Within r²SCAN+rVV10, CsCaBr3 (P63/mmc) is found to have a density of 3.78 g/cm³, an energy above competing phases of 30 meV/atom and a cohesive energy of 3.71 eV/atom. When CsCaBr3 (Pm-3m) is measured, the density is 3.72 g/cm³ (Eu2+-doped).
BaCu (P6₃/mmc) (compare: mixture) was studied in PBEsol against the same mixture, where its energy in PBEsol above the mixture of its competing phases equals -31 meV per atom.
Within r²SCAN+D4, bct-BN (remark: without LO-TO splitting) is found to have a highest zone-center phonon frequency of 1202 cm⁻¹. Experimentally, BN (hexagonal, P63/mmc) has a highest zone-centre phonon of 1370 cm⁻¹ (Lorentz oscillator parameters from literature infrared data).
Sc₂TcRh (Fm-3m) was studied in isotropic Eliashberg theory in PBEsol, where its superconducting temperature by isotropic Eliashberg theory equals 0.6 K.
InAlSiO4 (Pna21) was studied in r²SCAN, where its volume equals 15 Å³ per atom.
Within r²SCAN, orthorhombic MoB is found to have a spin polarisation of the current, negative for the minority spin of 0.0 %.
Within rev-vdW-DF2, Na₅H₃O (Cm) is found to have a net magnetic moment of 0.0 μB per atom.
Within r²SCAN+U, Li3CrO2F2 (R-3m) is found to have a computed least direct gap of 3.63 eV.
PbTh₂N₂ (I4/mmm) (wavelength: 633, thickness: 10) was studied in r²SCAN, where its least plasma energy over polarisations equals 1.51 eV, its width of the clear window above the lowest plasmon equals 0.58 eV, its reflectance at 633 nm equals 15 %, its plasmonic quality −ε1/ε2 at 633 nm equals 0.00, its lightness L* equals 56 and its redness a* equals -4.
BAsS4 (I-4) was studied in GGA-PBEsol, where its formation energy equals -0.2 eV per atom.
LiPdH (Pmmm) was studied in r²SCAN, where its density equals 6.42 g/cm³, its energy above competing phases equals 37 meV/atom and its states at Fermi level equals 0.13 per eV per atom.
Within r²SCAN, RaPbW₂O₈ (C2) is found to have a density of 7.69 g/cm³ and a cohesive energy of 6.02 eV/atom.
Within r²SCAN, K₂W₄O₁₃ (P6) (remark: without LO-TO splitting) is found to have a highest zone-center phonon frequency of 991 cm⁻¹.
Within r²SCAN, pyrite-type PdAs₂ is found to have a share of sunlight that a flat surface absorbs of 42 %, a plasmonic quality −ε1/ε2 at 633 nm of 0.00, a reflectance at 633 nm of 58 % and a transmittance of daylight through a film 10 nm thick of 13 %.
ordered Ga₀.₈₇₅Al₀.₁₂₅ (Pm) was studied in r²SCAN+rVV10, where its volume equals 19 Å³ per atom.
Within r²SCAN, LuRh (Pm-3m) is found to have a formation energy of -1.0 eV per atom.
K₂AgSbS₃ (P2₁3) was studied in r²SCAN, where its mean mass of the heavier carrier equals 10.22 mₑ and its ratio of the heavier carrier's mean mass to the lighter one's equals 6.62.
Within LDA, Zr₅Sb₄ (P6₃/mcm) (compare: mixture) is found to have a volume in LDA of 21.05 Å³ per atom and a formation energy in LDA of -0.782 eV per atom.
Within r²SCAN, LaPd₃B (Pm-3m) is found to have a volume of 17 Å³ per atom. Measurements on LaPd3B (Pm-3m) find a volume of 15.13 Å³/atom (diffraction).
Within GGA-PBEsol, LiAgB₂ (R3m) is found to have a density of 5.14 g/cm³ and a states at Fermi level of 0.24 per eV per atom.
Li₂CuAl (F-43m) was studied in GGA-PBEsol, where its resistivity at 300 K of a square wire 8 nm wide equals 15.7 μΩ cm.
Within r²SCAN, LuGeF₇ (P2₁) is found to have a static dielectric constant of 6.
LiNbO₃ (Pnma) was studied in HSE, where its formation energy equals -2.6 eV per atom. Experiment gives LiNbO3 (rhombohedral, R3c) a formation enthalpy of -1342 kJ/mol (powder, 298 K, oxide melt solution calorimetry with thermochemical cycle).
Within r²SCAN+rVV10, Sr₂(CN₂)F₂ (P-3m1) is found to have a lowest optical vibration of 68 cm⁻¹, a highest vibration at Γ, with the longitudinal shift of 2185 cm⁻¹ and a total width of the hyperbolic ranges of 125 cm⁻¹.